{"compound": "barium molybdenum oxide (Ba3Mo2O9)", "space_group": "R-3m, rhombohedral", "method": "HSE", "volume [Å³ per atom]": 14.1}
{"compound": "EuOBr", "space_group": "P4/nmm, tetragonal", "method": "r2SCAN+rVV10", "volume [Å³ per atom]": 20.4, "measured": "volume 20.57 Å³/atom (diffraction)"}
{"compound": "fluorite-type PtAl2", "space_group": "Fm-3m, cubic", "method": "r²SCAN", "volume [Å³ per atom]": 17.1, "measured": "volume 17.20 Å³/atom (diffraction)"}
{"compound": "Y2NbC2", "space_group": "C2/c", "method": "r²SCAN", "volume [Å³ per atom]": 17.5}
{"compound": "vanadium oxide (V6O13)", "space_group": "C2, monoclinic", "method": "HSE", "volume [Å³ per atom]": 11.4, "measured": "V6O13 (Pc): volume 11.54 Å³/atom (95 K, diffraction)"}
{"compound": "copper beryllium tin telluride (Cu2BeSnTe4)", "space_group": "I-4, tetragonal", "method": "HSE06+D3", "volume [Å³ per atom]": 25.7}
{"compound": "gallium phosphide (GaP)", "method": "HSE06+D3", "volume [Å³ per atom]": 19.7, "measured": "volume 20.24 Å³/atom (diffraction)"}
{"compound": "diopside (CaMgSi2O6)", "space_group": "C2/c, monoclinic", "method": "r²SCAN", "volume [Å³ per atom]": 10.9, "measured": "volume 10.96 Å³/atom (297 K, diffraction)"}
{"compound": "scandium zirconium nitride (Sc4ZrN5)", "space_group": "Immm, orthorhombic", "method": "r²SCAN", "volume [Å³ per atom]": 11.5}
{"compound": "V6GaGe", "space_group": "Pm-3", "method": "r²SCAN", "volume [Å³ per atom]": 13.6}
{"compound": "yttrium silicide (YSi3)", "space_group": "Cmcm, orthorhombic", "method": "r²SCAN", "volume [Å³ per atom]": 19.0}
{"compound": "MgZr4N5", "space_group": "I4/m", "method": "r2SCAN+rVV10", "volume [Å³ per atom]": 11.7}
{"compound": "magnesium cadmium zinc selenide (Mg2CdZn2Se5)", "space_group": "Imm2, orthorhombic", "method": "r2SCANh", "volume [Å³ per atom]": 25.2}
{"compound": "intermetallic K2AuBi", "space_group": "Cmcm, orthorhombic", "method": "r²SCAN", "volume [Å³ per atom]": 35.4}
{"compound": "terbium gallium telluride (Tb3GaTe2)", "space_group": "Immm, orthorhombic", "method": "r2SCAN+rVV10", "volume [Å³ per atom]": 28.0}
{"compound": "calcium zinc tin oxide (Ca7Zn24SnO32)", "space_group": "P1, triclinic", "system": "treated as non-magnetic", "method": "B3LYP", "volume [Å³ per atom]": 13.5}
{"compound": "titanium tungsten carbide (Ti4WC5)", "space_group": "I4/m, tetragonal", "method": "r²SCAN", "volume [Å³ per atom]": 10.1}
{"compound": "SnTe8Se7O32", "space_group": "P1, triclinic", "method": "r2SCANh", "volume [Å³ per atom]": 16.0}
{"compound": "intermetallic Pd5Au2Ga", "space_group": "I4/mmm, tetragonal", "method": "r²SCAN", "volume [Å³ per atom]": 15.4}
{"compound": "PbMg8Hg8Cd15Se32", "space_group": "P-4, tetragonal", "method": "HSEsol", "volume [Å³ per atom]": 27.8}
{"compound": "hafnium zirconium sulfide (HfZrS6)", "space_group": "Pm, monoclinic", "method": "r2SCAN+rVV10", "volume [Å³ per atom]": 20.7}
{"compound": "Cu2In2Se3S", "space_group": "C2, monoclinic", "method": "r²SCAN", "volume [Å³ per atom]": 23.7}
{"compound": "Ag16Sn7IrTe16Se8", "space_group": "Pm, monoclinic", "method": "r2SCAN+rVV10", "volume [Å³ per atom]": 30.4}
{"compound": "CaB2C2", "space_group": "I4/mcm, tetragonal", "method": "r2SCAN+rVV10", "volume [Å³ per atom]": 10.5}
{"compound": "HgInAsSe", "space_group": "R3m", "method": "HSE", "volume [Å³ per atom]": 29.0}
{"compound": "ZrV2Se4", "space_group": "Cm", "method": "r²SCAN", "volume [Å³ per atom]": 21.1}
{"compound": "intermetallic Hf4Co2In5", "space_group": "P2/m, monoclinic", "method": "r²SCAN", "volume [Å³ per atom]": 19.8}
{"compound": "Hf5Sb3", "space_group": "P63/mcm", "method": "r²SCAN", "volume [Å³ per atom]": 21.6}
{"compound": "Ho2HgO4", "space_group": "C2/m", "method": "r²SCAN", "volume [Å³ per atom]": 15.5}
{"compound": "matlockite-type SrBrF", "space_group": "P4/nmm, tetragonal", "method": "HSE06+D3", "volume [Å³ per atom]": 21.1}
{"compound": "strontium hafnium molybdenum oxide (Sr24Hf5MoO36)", "space_group": "P-3, trigonal", "method": "r2SCAN0", "volume [Å³ per atom]": 15.4}
{"compound": "zinc-blende CuCl", "space_group": "F-43m", "method": "r2SCAN+rVV10", "volume [Å³ per atom]": 18.9, "measured": "volume 19.90 Å³/atom (diffraction)"}